r2SCAN+rVV10 gives Nb₂Ru intermetallic (P-3m1) a heat of formation of -0.28 eV per atom.

GGA-PBEsol predicts that Zr₄Si₂CN (P-3m1) has a wavenumber of the lowest-lying optical phonon at the Brillouin zone centre (negative if imaginary) of 86.97 cm⁻¹, a phonon-limited basal-plane resistivity at 300 K of 21.85 micro-ohm cm, a phonon resistivity ρph parallel to c at T = 300 K of 35.68 micro-ohm cm, a total EPC strength λ of 0.559 and an electronic mean free path ℓ at 300 K of 5.562 nm.

HSE06 hybrid DFT predicts that VRuIrPt (Pmmm) has a near-Fermi-level density of states (DOS, window half-width ≈ 0.2 eV) of 0.308 states/eV per atom and an average band velocity magnitude at EF of 7.625 10⁵ m/s.

r2SCAN meta-GGA gives VZr2TiN4 (Cmmm) (on the lattice of HfZr2TiN4) (remark: doubtful) a mean nearest-neighbour distance of 2.236 angstrom and a mean V-site bond distance (CN = 6) of 2.278 angstrom.

HSE06+D3(BJ) gives vanadium selenide (V₂Se) (P4/nmm) (at the lattice parameters of Ta₂Se) (remark: without LO-TO splitting) a maximum zone-center phonon frequency (no LO-TO splitting) of 319 cm⁻¹.

N12 gives Pd2InSn (P4/mmm) a heat of formation of -0.57 eV per atom.

revTPSS gives ordered Cd₀.₂₅Hg₀.₇₅Te (P-4m2) a mean atomic volume of 35.5 Å³ per atom.

GGA-PBEsol predicts that tantalum gallium carbide (Ta₃GaC) (Cmcm) has a bulk elastic modulus of 233 GPa.

DFT-LDA gives yttrium gallium nitride (YGa₃N₄) (Pmm2) a computed band gap Eg of 1.37 eV.

MACE-MPA-0 (machine-learned potential) gives Sr2TaNO3 (Cmcm) (remark: without LO-TO splitting) a maximum zone-center phonon frequency (no LO-TO splitting) of 938 cm⁻¹.

BLYP predicts that Sc2AuIn (P4/mmm) (remark: doubtful) has an average band velocity magnitude at EF of 3.088 10⁵ m/s.

HSE06 hybrid DFT predicts that Li₃Sc₃Ag₃AlGa₂ (Imm2) has a heat of formation of -0.39 eV per atom.

r2SCAN meta-GGA gives Mo2Ru (P-3m1) (remark: without LO-TO splitting) a maximum zone-center phonon frequency (no LO-TO splitting) of 230 cm⁻¹.

HSE06 hybrid DFT gives Al₅As₃O₃ (Pmm2) a computed Eg (direct) of 0.618 eV, a directional harmonic mean hole mass ⟨1/mh*⟩⁻¹ of 0.292 m_e, a Hill-averaged shear modulus GH of 36.07 GPa, a polycrystalline Young's modulus (Hill) of 94.26 GPa, a Poisson's ratio (Voigt–Reuss–Hill average) of 0.307 and a polycrystalline P-wave velocity of 6.348 km/s.

MACE-MPA-0+D3(BJ) (machine-learned potential) gives C₂SbO₃ (C2/m) (remark: doubtful: it relaxed to a cell whose proportions differ from the given one's by over 8%) a heat of formation of -0.99 eV per atom.

GGA-PBEsol predicts that ZrInSe (P4/nmm) has a bulk resistivity × MFP, c direction of 40.38 10⁻¹⁶ Ω m².

r2SCAN+rVV10 predicts that InGaP₂O₈ (C2) has a computed band gap Eg of 4.24 eV.

HSE06+D3(BJ) predicts that SiGe₃S₆Se₂ (P1) has a directional harmonic mean hole mass ⟨1/mh*⟩⁻¹ of 1.405 m_e, a Hill-averaged shear modulus GH of 8.41 GPa, a polycrystalline Young's modulus (Hill) of 21.87 GPa, a highest Γ-point phonon frequency of the simulation cell of 567.1 cm⁻¹, a mixing energy relative to Si₂S₃Se and Ge₂S₃Se in the Cm structure of 2.330 meV per atom and a Poisson's ratio (Voigt–Reuss–Hill average) of 0.301.

GGA-PBEsol predicts that GaIn₂As₂Sb (P3m1) (remark: without LO-TO splitting) has a maximum zone-center phonon frequency (no LO-TO splitting) of 215 cm⁻¹.

HSE03 predicts that NbRh₃In₂ intermetallic (P4/mmm) has a mean atomic volume of 16.1 Å³ per atom.

r2SCAN meta-GGA gives Y₂Ti₃MnAl₄C₂ (Fmmm) (remark: not the ground state) a density of 4.178 g/cm3, a mean nearest-neighbour distance of 2.351 angstrom, an a of 8.303 angstrom, a b-axis lattice constant of 8.397 angstrom, a c of 11.59 angstrom and a mean Ti-site bond distance (CN = 2) of 2.102 angstrom.

HSE06 hybrid DFT predicts that TaMo7 (Cmmm) has a mean atomic volume of 15.7 Å³ per atom.

HSEsol gives InAlPAs (P222₁) a computed Eg (direct) of 1.822 eV.

r2SCAN+D3(BJ) gives strontium magnesium fluoride (SrMg₂F₆) (P-31m) a directional harmonic mean hole mass ⟨1/mh*⟩⁻¹ of 5.717 m_e.

HSE06 hybrid DFT gives Ti3SnO8 (Immm) a computed band gap Eg of 3.42 eV.

PET-OMAD-S (machine-learned potential) gives rubidium tin zinc telluride (Rb₂SnZn₂Te₄) (C2/m) a wavenumber of the lowest-lying optical phonon at the Brillouin zone centre (negative if imaginary) of 38.53 cm⁻¹.

vdW-DF-C09 gives AgIr₂CuAl₄ intermetallic (P4mm) a near-Fermi-level density of states (DOS, window half-width ≈ 0.2 eV) of 0.261 states/eV per atom.

DFT-LDA predicts that Ti₃Au₂Ga intermetallic (P4/mmm) has a heat of formation of -0.48 eV per atom.

PET-OMAD-S+D3(BJ) (machine-learned potential) predicts that potassium magnesium telluride (K₂MgTe₂) (Ibam) has a mean atomic volume of 34.3 Å³ per atom.

r2SCAN+D3(BJ) predicts that zirconium disulphide (R-3m) ((0001)-plane biaxial strain: +3%) has a computed band gap Eg of 1.15 eV. Measurements on ZrS2 (P-3m1) find a band gap of 1.68 eV (n-type).

HISS predicts that Zr₅Li intermetallic (P4/mmm) has a mean atomic volume of 22.8 Å³ per atom.

vdW-DF3-opt1 gives delafossite CoPdO2 (R-3m) a computed band gap Eg of 0.00 eV. Measurements on it find a band gap of 0 eV (delafossite, metallic, no gap).